Computed values

[r2SCAN+rVV10] triclinic Hf₂ON₂ (P1): V/N = 12.6 A^3/atom
[HSEsol] tetragonal CdAlSiAs₃ (I4̄2d): V/N = 23.0 A^3/atom
[r2SCAN+rVV10] triclinic CuBe₃AlTe₅ (P1): V/N = 24.3 A^3/atom
[DFT (r2SCAN)] trigonal In₄Ga₃N₇ (P3₁): V/N = 13.6 A^3/atom
[DFT (PBEsol)] Cr3CoBe3B2 (P-62m): V/N = 8.5 A^3/atom
[DFT (r2SCAN)] CaMg2Sb2 (P-3m1): V/N = 28.5 A^3/atom; vs measured: volume = 28.51 Å³/atom (diffraction)
[DFT (r2SCAN)] BaMg3Ag2 (P6/mmm): V/N = 25.5 A^3/atom
[DFT (r2SCAN)] CaNd3Te4 (R-3m): V/N = 32.5 A^3/atom